- AlCl3 (C2/m), -2.25% biaxial strain in the (001) plane: HSE06@PBE calculated band gap 6.59 eV
- 2H-MoTe₂ (P6₃/mmc, #194): GW (G0W0 from LDA) calculated band gap 0.99 eV [measured: band gap = 0.83 eV (2H hexagonal)]
- trigonal ordered In₀.₇₅Ga₀.₂₅Se (P3m1, #156): PBE0@PBE calculated band gap 1.67 eV
- trigonal WNbS₃Se (P3m1, #156): DFT-r2SCAN calculated band gap 0.00 eV
- rhombohedral PtPd₄ (R-3m, #166), +1% [0001] uniaxial strain: DFT-PBEsol calculated band gap 0.00 eV
- monoclinic NaNiO₂: DFT-PBE (remark: not the ground state) calculated band gap 0.15 eV
- tetragonal CsNaPb₂Br₆ (P4/mmm, #123): HSE06@PBE calculated band gap 2.14 eV
- In₈Te₂Se₅S, isolated sheet: GLLB-SC calculated band gap 2.62 eV
- orthorhombic ordered Si₁.₅Ge₀.₅C (Imm2, #44): revPBE calculated band gap 0.00 eV
- orthorhombic Ga₄PAs₂Sb (Pmm2, #25): GW (G0W0 from PBE) calculated band gap 0.99 eV
- cubic CsTlCl3 (Fm-3m), +3% uniaxial strain along [111]: DFT (LDA) calculated band gap 0.31 eV [measured: unstrained CsTlCl3 (double perovskite): band gap = 2.5 eV (indirect)]
- BaMgF2Cl2 (Cm): PBE0@PBE calculated band gap 7.34 eV
- rhombohedral W₂CoNiSi₂ (R-3m, #166): DFT-r2SCAN calculated band gap 0.00 eV
- trigonal In₃Ga₂AlN₆ (P3m1, #156): PBE0@PBE calculated band gap 1.96 eV
- rhombohedral Pb₃HgTe₄ (R3m, #160), using the Cd₃HgTe₄ cell parameters: DFT-PBE calculated band gap 0.00 eV
- rhombohedral AlAs (R-3m, #166): DFT-PBEsol calculated band gap 0.00 eV [measured: AlAs (zincblende): band gap = 2.23 eV (indirect, X valley)]
- triclinic In₇As₃PSb₃ (P1, #1): DFT-PBEsol calculated band gap 0.00 eV
- trigonal InAl₂Sb₃ (P3m1, #156), using the InGa₂Sb₃ cell parameters: DFT-PBE calculated band gap 0.44 eV
- TaVCo6 (P-6m2), at 4 GPa: DFT-r2SCAN calculated band gap 0.00 eV
- hexagonal AlBP₂ (P-6m2, #187): r2SCAN+rVV10 calculated band gap 1.11 eV
- rhombohedral AuInO₂ (R-3m, #166): SCAN (remark: doubtful: the gap is so narrow that the bands may be crossed or inverted) calculated band gap 0.04 eV
- orthorhombic SrCdAsBr (Pmm2, #25), using the SrCdAsI cell parameters: DFT-PBEsol calculated band gap 0.81 eV
- trigonal ordered InSe₀.₆₂₅S₀.₃₇₅ (P3m1, #156): HSE06@PBE calculated band gap 0.97 eV
- orthorhombic ordered Ge₀.₅Si₀.₅O₂ (Cmmm, #65): WC calculated band gap 2.62 eV